| Crystal | Space group | System | experimental value | Theory | Calculated electronic band gap [eV] |
|---|---|---|---|---|---|
| Ag3Lu2Ba | P4/mmm, No. 123 | - | - | vdW-DF2 | 0.00 |
| ScNbS4 | P2/c | - | - | DD-RSH-CAM | 0.87 |
| AlGa2BP4 | P3m1, No. 156 | - | - | DSH | 1.46 |
| zinc metavanadate | Amm2, No. 38 | at 2 GPa | ZnV2O6 (C2/m) at ambient pressure: band gap 2.09 eV (powder, diffuse reflectance) | HSEsol | 3.19 |
| GaIn2Te3 | P-3m1, No. 164 | - | - | r²SCAN | 0.00 |
| K2SnF6 | P-31m | - | - | HSE | 7.90 |
| NbWTa | Amm2, No. 38 | - | - | HSE | 0.00 |
| ZnMg4O5 | I4/mmm, No. 139 | -1.2% (001) biaxial strain | - | SCAN+rVV10 | 3.39 |
| CoVSi | F-43m, No. 216 | +0.8% (001) biaxial strain | - | DD-RSH-CAM | 1.25 |
| W3V | P4/mmm, No. 123 | - | - | MS2 | 0.00 |
| BaCaAg2P2 | P-3m1 | - | - | HSE | 0.57 |
| AlCu2Pt2 | I4/mmm, No. 139 | at the lattice parameters of Co2Cu2Al | - | HSE | 0.00 |